DFT results

Within revTPSS, CrB-type niobium monoboride is found to have an E_form of -0.9 eV/atom.
cubic gallium antimonide was studied in DFT-r2SCAN, where its E_form equals -0.2 eV/atom. In the lab, it shows a formation enthalpy of -41.9 kJ/mol.
Within vdW-DF2, B1 ytterbium arsenide is found to have a total magnetic moment per atom of 0.0 μB/atom.
Within r²SCAN+D3, rock-salt ZrC (Fm-3m) is found to have a G (polycrystalline average) of 176 GPa, a polycrystalline Young's modulus E of 422 GPa, an aggregate Poisson's ratio of 0.201, an elastic modulus C11 of 489 GPa, an elastic modulus C12 of 108 GPa and an elastic modulus C13 of 108 GPa. Experimentally, ZrC (Fm-3m) has a shear modulus of 162 GPa (298 K), a Young's modulus of 407 GPa (cubic, 293 K, polycrystal average from single-crystal data), a Poisson's ratio of 0.19 (cubic), a C11 of 472 GPa (cubic, single crystal, 298 K) and a C12 of 100 GPa (roughly, at room temperature, from phonon dispersion curves).
Within r²SCAN+D3, orthorhombic YTiO3 is found to have an average volume per atom of 11 Å³ per atom. As measured, YTiO3 (Pnma) has a volume of 11.47 Å³/atom (127 K, diffraction).
AgNbO3 (Pbcm) was studied in BLYP, where its E_form equals -2.0 eV/atom.
Within LAK, α-tin monoxide is found to have a theoretical minimum direct band gap of 2.39 eV. When it is measured, the smallest direct gap is 2.27 eV.
nickel phosphorus trisulfide (NiPS3) (C2/m) was studied in optB86b-vdW (remark: in its own antiferromagnetic order), where its total magnetic moment per atom equals 0.0 μB/atom.
B2 ruthenium aluminide was studied in DFT-r2SCAN, where its average volume per atom equals 13 Å³ per atom. As measured, it has a volume of 13.39 Å³/atom (diffraction).
Within DFT-r2SCAN, Ni3Sn-type Mg3Cd is found to have a unit-cell edge length a of 6.295 angstrom and a length of lattice vector c of 4.978 angstrom. Experimentally, Mg3Cd (P63/mmc) has a = 6.28, c = 5.08 Å (DO19).
Within rVV10, MnP-type platinum monogermanide is found to have an average volume per atom of 18 Å³ per atom. When it is measured, the volume is 16.08 Å³/atom (diffraction).
sodium lutetium sulfide (NaLuS2) (R-3m) was studied in optB86b-vdW, where its average volume per atom equals 21 Å³ per atom. Experimentally, it has a volume of 21.49 Å³/atom (293 K, diffraction).
K3Ta2AsSe11 (Cc) was studied in revPBE, where its average volume per atom equals 33 Å³ per atom. Experiment gives it a volume of 27.78 Å³/atom (diffraction).
Within BLYP, iron phosphorus trisulfide (FePS3) (C2/m) (remark: it relaxed far from the starting structure) is found to have an E_form of -0.2 eV/atom.
211 MAX phase chromium aluminum carbide was studied in HSEsol, where its elastic modulus C33 equals 261 GPa, its elastic modulus C44 equals 128 GPa and its elastic modulus C66 equals 126 GPa.
Within BEEF-vdW, Pb2Nb2O3(SeO3)4 (C2/c) is found to have an E_form of -1.5 eV/atom.